Sn₃GeSi₂N₈ in Pm, monoclinic, -3.6% biaxial (001) strain at constant perpendicular cell length by GGA-PBEsol => electron effective mass m* 0.25 m_0
Mg₂TiGeO₆ in R3, rhombohedral, at 20 GPa by GGA-PBE => orientationally averaged effective hole mass (harmonic average) 1.516 m_0
MnFe2Sn in P4/mmm by rVV10 => magnetic moment per atom 0.2 Bohr magnetons per atom [experiment: MnFe2Sn (P63/mmc): saturation moment per atom = 1.468 μB (polycrystal, 10 K)]
rutile GeO₂ in P4₂/mnm, tetragonal, -3.6% [001] uniaxial strain by PET-OMAD-S (machine-learned potential) => total energy per atom referenced to zero strain 17.00 meV per atom, longitudinal stress in uniaxial tension (+) or compression (−) -16.32 GPa
LaYO₃ in P3m1, trigonal, +0.75% (101̄0) biaxial strain by HSE06@PBE => calculated band-gap energy 5.9 eV
SrHfO₃ in Imma, orthorhombic, +1.5% (001) biaxial strain by GGA-PBE => lattice constant a 5.934 Å, cell length b 8.332 Å, c lattice constant 5.796 Å, density 7.280 g/cm³, average distance from each atom to its closest neighbor 2.194 Å, minimum first-shell distance around O 2.102 Å [experiment: unstrained SrHfO3 (orthorhombic perovskite, Pnma): density = 7.6 g/cm³]
CdZnIn₄O₈ in F4̄3m, cubic by GGA-PBE (remark: without LO-TO splitting) => top zone-centre optical mode 591 cm-1
ordered SnS₀.₅Se₀.₅ in P4/mmm, tetragonal, -1.6% [100] uniaxial strain by r²SCAN (remark: without LO-TO splitting) => top zone-centre optical mode 94 cm-1
ScLuTa₂O₈ in P2, monoclinic by HSE06 => calculated band-gap energy 5.8 eV
Ge2STe in Cm, -1.2% uniaxial strain along [100] by GGA-PBE (remark: doubtful: the result may have an error that comes from the set-up or the analysis) => longest Ge bond length in the first coordination shell 3.188 Å
Au by GGA-PBEsol => mean atomic volume 17 Å3/atom [experiment: volume = 16.96 Å³/atom (diffraction)]
zinc-blende AlP, +1% (110) biaxial strain by LDA => total energy per atom referenced to zero strain 2.185 meV per atom, average of the two in-plane principal stresses (tension taken as positive) 1.787 GPa
W2VSi6 in Fmmm by SevenNet-0 (machine-learned potential) => lowest optical-branch frequency at the BZ center (negative for an imaginary mode) 81.40 cm-1
Al₂CTe in R3m, rhombohedral by rev-vdW-DF2 (remark: without LO-TO splitting) => top zone-centre optical mode 677 cm-1
Sc3In2N5 in I4/mmm, +2.25% uniaxial strain along [001] by r²SCAN => orientationally averaged effective hole mass (harmonic average) 0.523 m_0
ordered Ge₀.₅Si₀.₅C in I4̄2d, tetragonal by PBE+D3(BJ) => calculated band-gap energy 1.5 eV
ordered Hf₀.₅Ti₀.₅O₂ in P4̄2₁m, tetragonal, +1% [100] uniaxial strain by B3LYP => calculated smallest direct gap 4.204 eV
SnGe₂SiO₈ in Cmmm, orthorhombic by GGA-PBEsol => static dielectric constant 15
FeNiS4 in P2/m, +1% uniaxial strain along [100] by LDA => calculated band-gap energy 0.0 eV
Sn5SeTe4 in C2/m by revPBE => mean atomic volume 33 Å3/atom
cubic CsPbBr3 in Pm-3m, +1% uniaxial strain along [110] by CHGNet 0.3.0 (machine-learned potential) => mean atomic volume 44 Å3/atom [experiment: unstrained CsPbBr3 (Pm-3m): volume = 40.45 Å³/atom (diffraction)]
cubic perovskite SrTiO₃, -3% (111) biaxial strain by GW (G₀W₀@PBE) => calculated band-gap energy 3.3 eV [experiment: unstrained SrTiO3 (cubic perovskite, Pm-3m): band gap = 3.2 eV]
MgSnSeTe in P4/mmm, tetragonal, -1.5% [110] uniaxial strain by revTPSS => calculated band-gap energy 0.0 eV
CsCl-type RbI by LDA (remark: without LO-TO splitting) => top zone-centre optical mode 73 cm-1 [experiment: RbI (Fm-3m): highest zone-centre phonon = 76 cm⁻¹ (film, far-infrared transmission)]
PbMn₃V₄O₁₂ in Im3̄, cubic by PW91 (remark: doubtful: it includes the strain energy of another functional's geometry) => formation energy from the elements -2.0 eV atom⁻¹
Ba₂SrTi₃O₉ in Pm, monoclinic, -1.2% (001) biaxial strain by r2SCAN+rVV10 => calculated band-gap energy 2.3 eV
IrCo2Ni in P4/mmm by GGA-PBE => density of electronic states g(E) within roughly 0.2 eV on either side of the Fermi level 1.532 states/eV per atom, mean Fermi speed 2.548 10⁵ m/s, spin polarisation of the electronic states near the Fermi level -35.12 %, maximum local spin moment 1.545 μ_B
NbCoNiAl in P4mm, tetragonal by GGA-PBEsol (remark: doubtful: it includes the strain energy of another functional's geometry) => formation energy from the elements -0.4 eV atom⁻¹
ZnSnO₂ in P4mm, tetragonal, at 3 GPa by HSE06@PBE => calculated smallest direct gap 2.154 eV
Cr₂CoGa in Fm3̄m, cubic, at 6 GPa by GGA-PBE => calculated band-gap energy 0.0 eV
OsSbSe in P2₁/c, monoclinic, +2.4% biaxial (001) strain at constant perpendicular cell length by PW91 (remark: doubtful) => electron effective mass m* 0.62 m_0
Si2GeO6 in C222, +3% biaxial strain in the (001) plane by GGA-PBEsol (remark: doubtful) => orientationally averaged effective hole mass (harmonic average) 2.668 m_0